DFT results

Crystal & Space group & Case & measured & Functional & Remark & Result \\
\hline
wurtzite CuI & P63mc & - & volume 28.51 Å³/atom (diffraction) & DFT-PBEsol & - & volume 26 Å³/atom \\
Al & - & ε_biax = +0.5% in the (110) plane & unstrained Al (Fm-3m): resistivity 2.655 μΩ cm (293 K, 99.96% pure) & DFT-r2SCAN & doubtful: the k-mesh, or the interpolation on it, may be too coarse & phonon-limited resistivity at 300 K 2 μΩ cm \\